Simulation summary

According to GW (G0W0@PBE), In2GaP3 (Cm) (Cm order) has a computed bandgap energy of 1.53 eV. At the GW (G0W0@PBE) level, GeSi3 (P21/m) shows a computed bandgap energy of 0.78 eV. According to HSEsol, Li2LuInO4 (I-4m2) (on the lattice of Li2ScInO4) has a computed bandgap energy of 4.28 eV. According to PBE0, Al2Se2ClBr (Pmm2) (+1.2% biaxial strain in the (001) plane) has a computed bandgap energy of 2.85 eV. According to GGA-PBEsol, Au2PdIn (P4/mmm) (-3% biaxial strain in the (001) plane) has a computed bandgap energy of 0.00 eV. At the LAK level, Ta2RhCoAl4 (R-3m) (at 12 GPa) shows a computed bandgap energy of 0.00 eV. According to GW (G0W0@PBE), GeSiO4 (Cmmm) has a computed bandgap energy of 4.94 eV. According to GGA-PBEsol, Ba2BiTaO6 (R-3) (-1.5% biaxial strain in the (10-10) plane) has a computed bandgap energy of 2.22 eV. In experiments on Ba2BiTaO6 (R-3), the band gap is 3.2 eV (film, 40 nm, optical absorption).